Simulation summary

Cr₃AlN (space group Pm3̄m) (fixed Cr₃GaN cell) was studied in r2SCAN, where its density of states within about 0.2 eV of the Fermi level equals 0.496 states/eV per atom, its spin polarisation near the Fermi level equals -33.36 % and its largest spin moment on one atom equals 1.913 μB.
Within PBE, SeS (space group P2) (at p = 1.5 GPa) is found to have a calculated smallest direct gap of 0.769 eV.
MoP (space group P63/mmc) was studied in PBE, where its formation energy equals -0.07 eV/atom.
Within Stillinger-Weber (force field), GaN ((0001) in-plane biaxial strain of +1%) (remark: without LO-TO splitting) is found to have a highest zone-center phonon of 857 cm-1. As measured, unstrained GaN (P63mc) has a highest zone-centre phonon of 692 cm⁻¹ (300 K, inelastic x-ray scattering).